Calculated properties

γ-Ge3N4 in Fd-3m, +3% uniaxial strain along [001] | PW91 | calculated direct gap Eg,dir: 1.877 eV
bismuth tellurochloride in P63mc, biaxially strained by +4.5% in the (0001) plane, cell otherwise fixed | PBEsol+D3(BJ) | calculated direct gap Eg,dir: 0.998 eV; vs measured: BiTeCl (P63mc): band gap 0.77 eV (an absorption edge that doping may raise slightly, at 5 K, by infrared transmission, on thin flakes)
Li2 Nb1 O6 V1 in Fm-3m | HSE03 | calculated direct gap Eg,dir: 1.482 eV
sodium bismuth sulfide in I41/amd | LDA | calculated direct gap Eg,dir: 0.829 eV; vs measured: NaBiS2 (alloy, Fm-3m): band gap 1.4 eV (nanostructure, optical absorption)
lead scandium niobate in Pmm2 | HSEsol | calculated direct gap Eg,dir: 3.488 eV; vs measured: Pb2ScNbO6 (alloy, Pm-3m): band gap 3.2 eV (optical absorption edge)
As1 I1 Zn2 in R3m, at 2 gigapascals | HSE06@PBE | calculated direct gap Eg,dir: 1.193 eV
In2GaSe2S, sheet, +1.5% uniaxial strain along a shortest lattice vector | HSE06@PBE | calculated direct gap Eg,dir: 2.374 eV
ordered KCl0.75Br0.25 in R-3m, biaxially strained by +3% in the (0001) plane, cell otherwise fixed | r2SCAN | calculated direct gap Eg,dir: 5.104 eV
Al2 As3 Ga1 in P3m1, at the lattice parameters of GaAl2P3 | SCAN | calculated direct gap Eg,dir: 2.026 eV
stannite copper zinc germanium sulfide, at the lattice parameters of Cu2ZnSnS4 | optB88-vdW (remark: doubtful: the gap is so narrow that the bands may be crossed or inverted) | calculated direct gap Eg,dir: 0.113 eV; vs measured: unstrained Cu2ZnGeS4 (stannite, I-42m): band gap 2.25 eV (300 K, direct)
In1 K1 Te2 in I4/mcm | HSE06@PBE | calculated direct gap Eg,dir: 1.904 eV
CdAl2Se4 in Fd-3m | revPBE | calculated direct gap Eg,dir: 1.384 eV; vs measured: CdAl2Se4 (I-4): band gap 3.08 eV (13 K, optical energy gap)
Ga2AlInSe6 in Cm | B3LYP | calculated direct gap Eg,dir: 1.421 eV
Ge1 Si4 Sn1 in Imm2, biaxially strained by +0.5% in the (001) plane | WC | calculated direct gap Eg,dir: 0.237 eV
Tl3Br2I in P-6m2 | HSE06@PBE | calculated direct gap Eg,dir: 2.177 eV
AlSb in F-43m | HSE06@PBE | calculated direct gap Eg,dir: 1.967 eV; vs measured: smallest direct gap 2.3 eV (300 K)
ScGaN2 in P3m1 | PBEsol | calculated direct gap Eg,dir: 2.167 eV
cesium hexafluoroarsenate in R-3, at the lattice parameters of CsSbF6 | PBEsol | calculated direct gap Eg,dir: 4.838 eV
S8 Sn2 Ti1 Zr1 in C2/m | HSE03 | calculated direct gap Eg,dir: 0.810 eV
ottemannite Sn2S3 in Pnma, +2% biaxial strain in the (010) plane | HSEsol | calculated direct gap Eg,dir: 1.344 eV
wurtzite lithium bromide in P63mc | GW (G0W0@PBE) | calculated direct gap Eg,dir: 7.268 eV; vs measured: LiBr (Fm-3m): optical gap 7.2 eV (lowest absorption peak)
K2Na2H4SeS3 in Cm, +4.5% shear strain between [100] and [010] | LDA | calculated direct gap Eg,dir: 2.486 eV
ordered Sn0.125Ge0.125Si0.75 in P-42m | PBE (remark: doubtful: the gap is so narrow that the bands may be crossed or inverted) | calculated direct gap Eg,dir: 0.139 eV
rutile GeO2 in P42/mnm, -3% biaxial strain in the (001) plane | GW (G0W0@PBE) | calculated direct gap Eg,dir: 3.510 eV; vs measured: unstrained GeO2 (rutile, P42/mnm): band gap 4.68 eV (10 K, optical absorption)